PBE gives the (110) surface of zinc-blende ZnSe (F-43m) (8.0 Å film) an electron affinity of 3.71 eV. Measurements on the (110) surface of ZnSe (F-43m) find an electron affinity of 4.12 eV ((110) face, photoemission ionisation energy minus band gap).
r2SCAN+rVV10 predicts that a 2D slab of Bi4Sb2STe8 (No. 12) (2-layer) has an electron affinity of 4.50 eV.
PET-OMat-S (machine-learned potential) predicts that HfTiN (No. 31) has an energy of formation of -1.29 eV/atom.
PBE predicts that C_i (q = 0) in Li2RhPtGa4 (No. 166) (32-atom supercell) has a density of states within about 0.4 eV of the Fermi level of 0.302 states/eV per atom.
PBEsol predicts that the (11-20) surface plane of ordered PbS0.75Se0.25 (No. 166) (8.4 Å thick) has a calculated smallest direct gap of 1.272 eV.
r²SCAN predicts that the (0001) surface plane of Na3As-type Rb3As (No. 194) (5.4 Å thick) has an electron affinity of 1.60 eV.
PBE predicts that a 2D slab of MoSeS has an electron affinity of 3.79 eV.
PBEsol gives the (0001) surface of TaGeSi (P3212) (4.4 Å film) a density of states within about 0.2 eV of the Fermi level of 0.610 states/eV per atom.
PBE gives the (10-11) surface plane of GeSb2Se4 (No. 166) (3.5 Å thick) a mean distance to the nearest neighbour of 2.621 Å, a distance between the film's outermost nuclei of 2.713 Å and a shortest distance between two atoms of 2.534 Å.
PBEsol gives a (001) thin film of ThSb (thickness of about 13 Å, with substitution of the outermost Sb by Bi) a mean distance to the nearest neighbour of 3.137 Å, a height between the outermost atoms of 10.28 Å and a distance from a replaced site to the nearest atom of the rest of the film of 3.223 Å.
HSE06 gives Va_Sb (q = 0) in a sheet of BiSbTe3 (20-atom supercell) (remark: doubtful: the cell, or its vacuum, may be too small for this result) a calculated widest gap near the Fermi level of 1.160 eV, a net spin moment of the cell of 0.499 μB and a largest spin moment on one atom of 0.052 μB.
PBEsol gives the (110) surface plane of TiRuNiGa (No. 99) (4.3 Å thick) a mean distance to the nearest neighbour of 2.449 Å, a distance between the film's outermost nuclei of 2.626 Å and a shortest distance between two atoms of 2.424 Å.
PBE gives Al8AsP3Sb4 (I-4m2) a volume of 25.7 Å³/atom.
PBE gives a neutral Y vacancy in YMgBiSb (P4/nmm) (32-atom cell) a mean outward shift of the defect site's first shell of neighbours of -0.006 Å and a largest shift of a host atom of 0.175 Å.
PBE predicts that Ta3Nb3C5N (Pm) has an energy of formation of -0.34 eV/atom.
PBEsol gives PdNiSi2 (No. 31) a volume of 13.2 Å³/atom.
LDA gives ordered Ta0.75Nb0.25W (No. 47) a density of states within about 0.4 eV of the Fermi level of 0.670 states/eV per atom and an energy of mixing from Ta3W5 and Ta3Nb5 in the Pmmm structure of -13.15 meV/atom.
PBE gives Zn_In (q = 0) (5-fold site) in CdZn2In2O6 (No. 160) (44-atom supercell) a mean outward shift of the defect site's first shell of neighbours of 0.000 Å and a largest shift of a host atom of 0.262 Å.
PBE predicts that Va_C (q = 0) (site 2 of 2) in Zr4C3N (No. 166) (32-atom supercell) has a density of states within about 0.4 eV of the Fermi level of 0.240 states/eV per atom.
optB86b-vdW gives ReTe2 (No. 205) (remark: doubtful: it includes the strain energy of another functional's geometry) an energy of formation of 0.25 eV/atom.
PBE gives Al_Ga in A15 V3Ga (substituted fraction x = 1/8) a largest spin moment on one atom of 0.204 μB.
PBE gives the (100) surface plane of orthorhombic PtSi (No. 62) (8.5 Å thick) a mean distance to the nearest neighbour of 2.406 Å, a distance between the film's outermost nuclei of 7.465 Å and a shortest distance between two atoms of 2.368 Å.
revTPSS gives Tl_Pd (q = 0) (12-fold site) in Pd5TlAs (No. 123) (28-atom cell, μi = μi(pure element)) (remark: doubtful: it includes the strain energy of another functional's geometry) a defect formation energy of 1.45 eV.
WC predicts that the (111) surface plane of Ru (No. 225) (19.8 Å thick) has a density of states within about 0.2 eV of the Fermi level of 1.240 states/eV per atom.
PBE+D2 predicts that a 2D slab of 2H-SnS2 (No. 164) (2-layer) has an ionization energy of 6.73 eV. As measured, SnS2 (P-3m1) has an ionisation energy of 6.54 eV.
PBEsol gives the (001) surface plane of WIrO4 (No. 14) (10.4 Å thick) (remark: doubtful: it includes the strain energy of another functional's geometry) a surface energy of 1.08 J/m2.
vdW-DF2 gives Va_Au (q = 0) in C1b AuMnSn (24-atom cell, μi = μi(pure element)) (remark: doubtful: it includes the strain energy of another functional's geometry) a defect formation energy of 0.13 eV.
PBEsol predicts that Va_Nb (q = 0) in VNbO4 (No. 113) (24-atom supercell) has a mean outward shift of the defect site's first shell of neighbours of 0.134 Å and a largest shift of a host atom of 0.327 Å.
PBEsol gives Hf2ZrTi3H6 (Pm) a density of states within about 0.4 eV of the Fermi level of 0.599 states/eV per atom.
r²SCAN gives Se_N (next to 4 Hf and 2 Zr) in ordered Hf1.5Zr1.5CN (No. 1) (substituted fraction x = 1/6) a density of states within about 0.4 eV of the Fermi level of 0.431 states/eV per atom.
PBEsol gives the (10-10) surface of TiPdGe (P-62m) (15.1 Å film) a surface energy of 2.04 J/m2.
vdW-DF2 gives La2Zn6Ge3 (No. 189) an energy of formation of -0.38 eV/atom.